DFT results

r2SCAN gives tetragonal potassium tetraperoxovanadate (space group I-42m) a rms displacement along one axis at 298 K (K) of 0.167 Å, a rms displacement along one axis at 298 K (V) of 0.093 Å and a rms displacement along one axis at 298 K (O) of 0.132 Å.

r2SCAN predicts that YF3 (space group P63/m) has an electronic permittivity of 2.37, an ionic permittivity of 4.88, a refractive index of 1.54, a birefringence of 0.051, a reflectance below the gap of 0.045 and an electronic polarisability of 4.00 Å³ per formula unit. As measured, YF3 (Pnma) has an electronic permittivity of 2.289 (along a, 295 K, polarized infrared reflectance) and a refractive index of 1.46 (at 2500 nm).